PBE predicts that the (11-20) surface plane of In₃P₂As (P3m1) (t_film = 6.3 Å) has a calculated Eg (direct) of 0.801 eV.
HSE06@PBE gives SnGeO₄ (Cmmm) a calculated Eg (direct) of 2.765 eV.
optB88-vdW predicts that LaYO3 (P3m1) has a calculated Eg (direct) of 4.462 eV.
PBEsol predicts that the (110) surface of zinc-blende GaP (F-43m) (5.8 Å film) has a calculated Eg (direct) of 0.795 eV. In the lab, bulk GaP (F-43m) shows a smallest direct gap of 2.78 eV (E0 end point of the alloy series).
LDA predicts that the (11-20) surface plane of Zn₂MgS₃ (P3m1) (t_film = 5.8 Å) has a calculated Eg (direct) of 2.882 eV.
PBE predicts that Au₂O₃ (Fdd2) has a calculated Eg (direct) of 1.228 eV.
HSE06 gives the (10-10) surface of LiSbTe2 (P-3m1) (7.4 Å film) a calculated Eg (direct) of 1.561 eV.
HSE06@PBE gives the (11-20) surface of ZnSiN2 (P3m1) (7.6 Å film) a calculated Eg (direct) of 2.514 eV.